Computed values

When Cl2Fr3H [P-3m1] is calculated with rMS-RPBEl, the V/N is 47.7 Å3/atom.

We ran PET-MAD-S 1.6+D3(BJ) (machine-learned potential) on Bi2I2STe [P3m1] and found that its lowest zone-center optical phonon frequency (negative if imaginary) is 17.37 cm^-1.

We ran SevenNet-l3i5 (machine-learned potential) on P4SbY5 [Immm] and found that its V/N is 24.3 Å3/atom.

When HfN4Nb2Ta [P3m1] (on the lattice of HfNb2VN4) is calculated with HSE12+SOC, the electronic DOS in a window of about ±0.2 eV centered on the Fermi energy is 0.132 states/eV per atom.

When half-Heusler GeHfPt (+3.6% uniaxial strain along [001], other dimensions held) is calculated with HSE06 hybrid DFT, the theoretical energy band gap is 1.35 eV.

We ran r2SCAN meta-GGA on InAl4N3As2 [I-4m2] and found that its V/N is 15.1 Å3/atom.

When B1 indium(III) nitride is calculated with rev-vdW-DF2, the V/N is 12.8 Å3/atom. In the lab, InN (P63mc) shows a volume of 15.39 Å³/atom (diffraction).

When CdHg6Se7 [R3m] is calculated with DFT (PBEsol) (remark: without LO-TO splitting), the ω_max(Γ) is 183 cm^-1.

We ran DFT (PBEsol) on CGe4 [R3m] (+2% biaxial strain in the (0001) plane) and found that its theoretical energy band gap is 0.00 eV.

When Ag3As4LiSr4 [I-42m] is calculated with SOGGA, the transverse elastic wave velocity in the polycrystal is 2.340 km/s and the Debye temperature from elastic constants is 271.0 K.

When Mg3Ti2 [R-3m] is calculated with r2SCAN meta-GGA, the lowest zone-center optical phonon frequency (negative if imaginary) is 70.13 cm^-1.

When Ru3Si [P4/mmm] is calculated with DFT (PBEsol), the unit-cell edge length a is 2.799 Å, the lattice constant c is 6.569 Å, the ρ is 10.69 g cm⁻³ and the average distance from each atom to its closest neighbor is 2.516 Å.

When Ga3GdO6 [R3] (+2.4% uniaxial strain along [0001], other dimensions held) is calculated with MGGAC, the total magnetic moment per atom is 0.70 μB per atom.

We ran HSE06 hybrid DFT on MgCdHg3S5 [R3m] (-1.5% biaxial strain in the (10-10) plane) and found that its theoretical energy band gap is 1.10 eV.

We ran WC on silicon ditelluride [I-42d] (-1.6% uniaxial strain along [001]) and found that its theoretical energy band gap is 1.00 eV.

When Co3GaSc2 [R-3m] is calculated with DFT-LDA (remark: without LO-TO splitting), the ω_max(Γ) is 370 cm^-1.